DFT results

Crystal  Space group  System  Theory  Remark  Result  measured
corundum-type gallium oxide  -  +2% equibiaxial strain in (0001)  GW (G0W0@PBE)  -  calculated Eg (direct) 4.154 eV  unstrained Ga2O3 (corundum, R-3c): smallest direct gap = 5.32 eV
MnFeAs  P-62m, #189  -  AM05  -  largest single-site spin moment (m_max) 3.013 Bohr magnetons  MnFeAs (tetragonal, P4/nmm): ordered moment = 3.6 μB (for Mn, 290 K)
NaP2SbSe6  C2, #5  -  r2SCAN+D3(BJ)  -  calculated bandgap 1.43 eV  -
InAl2Sb3  P3m1, #156  -  PBE  -  mean atomic volume 32.2 Å³/atom  -
Ca2MnVO6  P4/mmm, #123  -  PET-OMat-S (machine-learned potential)  -  modulus of rigidity (Hill average) 83.69 GPa; Young's modulus (Voigt–Reuss–Hill average) 212.9 GPa  -
Ge2SbAuTe5  P3m1  +2% biaxial strain in the (0001) plane  r2SCAN+rVV10  -  calculated bandgap 0.00 eV  -
rutile niobium dioxide  -  -  MACE-MPA-0 (machine-learned potential)  -  mean atomic volume 12.2 Å³/atom  NbO2 (I41/a): volume = 11.68 Å³/atom (diffraction)
HfZrSiGe  Pm  -  MACE-MPA-0 (machine-learned potential)  -  lowest zone-center optical phonon frequency (negative if imaginary) 94.08 cm-1  -
TiHf2NbO8  P2, #3  +1.5% strain applied along the [010] axis  vdW-DF-cx  -  largest single-site spin moment (m_max) 0.407 Bohr magnetons  -
GeSi7C8  P3m1  -  PET-OMat-S (machine-learned potential)  -  C44 153.4 GPa; Hill-averaged Poisson ratio 0.161; empirical Vickers hardness estimate 26.83 GPa; polycrystalline longitudinal sound velocity 11.14 km/s; transverse elastic wave velocity in the polycrystal 7.077 km/s; Debye temperature (elastic) 1052 K  -
Al5BN3P3  Cm  at 3 GPa  PBEsol  -  mean atomic volume 13.5 Å³/atom  -
K6NbVSe8  R3, #146  -  PBE  -  mean atomic volume 33.3 Å³/atom  -
Al2Cu  P-3m1, #164  -1% equibiaxial strain in (0001)  r2SCAN  without LO-TO splitting  ω_max(Γ) 357 cm-1  -
TiNiGePb  Pmn21, #31  -  r2SCAN  -  heat of formation -0.24 eV atom⁻¹  -
Pb3ZrSn2O9  Pmm2, #25  +1% equibiaxial strain in (001)  HSE06@PBE  -  calculated Eg (direct) 3.292 eV  -
potassium phosphide  P63/mmc, #194  -  LDA  -  bulk modulus B 20 GPa  -